Computed values

Crystal	Symmetry	Case	Functional	Remark	Result	experiment
MgMnCu2As2	P4mm	-	DFT-r2SCAN	-	volume 15.9 Å^3/atom	-
SrPb(OH)$_{4}$ (001)	P2, no. 3	-	r2SCAN+rVV10	-	ionization energy 4.05 eV	-
sodium yttrium oxide (NaYO$_{2}$)	R$\bar{3}$m, no. 166	-	an optimally tuned hybrid (PBE-based, with a spin-orbit correction)	-	computed E$_{g}$^dir − E$_{g}$ (optimally tuned hybrid) 0.00 eV	-
MgInCl3	R-3	-	r2SCAN+rVV10	-	magnetization M 0.00 μB/atom	-
HfO2: monoclinic HfO2 with 3 O added, in charge state −2, structure f79f4e	-	-	DFT-r2SCAN	-	energy relative to the starting structure -0.34 eV	-
TlCaF$_{3}$	R3c, no. 161	-	a learned potential, on slabs that it relaxed and DFT didn't	-	weighted surface energy ⟨γ⟩ from the Wulff construction (slabs optimised with an ML potential, not with DFT) 0.43 J/m^2; surface area share of the dominant form in the equilibrium morphology (slabs relaxed by ML potential, not DFT) 93 %; flatness of the Wulff construction from slabs optimized with a machine-learned interatomic potential and not with DFT 1; equilibrium crystal shape (ECS) elongation from MLFF-relaxed slabs without DFT relaxation 1; sphericity Ψ of the Wulff construction from slabs optimized with a machine-learned interatomic potential and not with DFT 0.83	-
manganese difluoride (MnF$_{2}$)	P$\bar{3}$m1, no. 164	-	r2SCAN+rVV10	-	exfoliation energy per unit area without the van der Waals term 4.2 meV/Å²	-
CsBaRh4Ge4	P4/mmm	-	DFT-r2SCAN	-	magnetization M 0.00 μB/atom	-
V$_{3}$SiN (130)	Cmcm, no. 63	-	PET-MAD, on structures that it relaxed and DFT didn't	on (130), with the saddle 0.17 eV below the gas	dissociative adsorption barrier of gas-phase N$_{2}$ (MLIP, on MLIP-relaxed structures) 0.00 eV	-
TlAlO$_{2}$	I$\bar{4}$2d, no. 122	-	DFT-HSE06	-	volume 15.3 Å^3/atom	TlAlO2 (R-3m): volume 14.90 Å³/atom (diffraction)
TlPbLaF$_{6}$	Imm2, no. 44	-	DFT-r2SCAN	-	volume 18.1 Å^3/atom	-
PrCoSi$_{2}$	Cmcm, no. 63	-	DFT-r2SCAN	-	ΔH$_{f}$ -0.69 eV/atom	-
Pd on Rh(100), at 412 K and 0.02 ML/s	-	-	PBE hop and exchange barriers with kinetic Monte Carlo	-	fraction of atoms incorporated into the seed layer by exchange 0.0 %	-
Sr3AlP3	Cmce	-	DFT-r2SCAN	-	D$_{calc}$ 3.39 g cm⁻³; formation energy with respect to competing phases -42 meV per atom; cohesion energy 3.99 eV/atom	-
CuGa (010)	C2/m, no. 12	-	learned potential, on a structure that it relaxed and DFT didn't	-	MLIP adsorption energy E$_{ads}$ of H at the MLIP-relaxed geometry -0.11 eV; CH$_{3}$ adsorption energy from relaxation with a machine-learned potential 0.67 eV; ΔE_H* − ΔE_CH$_{3}$* (ML potential, structure optimized with the same potential) -0.78 eV	-
Sc$_{5}$CO$_{4}$ (100)	I4/m, no. 87	-	DFT-r2SCAN	-	surface formation energy 1.55 J/m^2	-
LuSeF	Cmcm, no. 63	-	r2SCAN+rVV10	-	volume 20.1 Å^3/atom	-
Mo$_{2}$SeCl$_{2}$	Cmcm, no. 63	-	r2SCAN+rVV10	-	volume 22.7 Å^3/atom	-
potassium zinc phosphide (KZn4P3)	R-3m, rhombohedral	-	DFT-r2SCAN	-	computed bandgap 0.73 eV	-
CuSe	F-43m	(111) surface	DFT-r2SCAN	-	surface formation energy 0.40 J/m^2	-
magnesium fluoride (MgF$_{2}$)	P$\bar{3}$1m, no. 162	-	DFT-r2SCAN	-	volume 10.7 Å^3/atom	MgF2 (P42/mnm): volume 10.88 Å³/atom (diffraction)
Ni$_{6}$BC	P2$_{1}$/m, no. 11	-	DFT-r2SCAN	-	computed bandgap 0.00 eV	-
3R-tantalum(IV) sulfide	R3m, no. 160	-	rev-vdW-DF2	-	volume 19.3 Å^3/atom	TaS2 (Fmm2): volume 35.06 Å³/atom (diffraction)
H$_{2}$N–Si(NH)–O–Si–H surface dimer under +1.5% strain	-	-	VASP (PBE, half hole)	-	core-level shift (CLS) of N 1s 0.41 eV; Si 2p binding energy shift of the left atom 1.62 eV; Si 2p CLS (right atom) 1.22 eV	-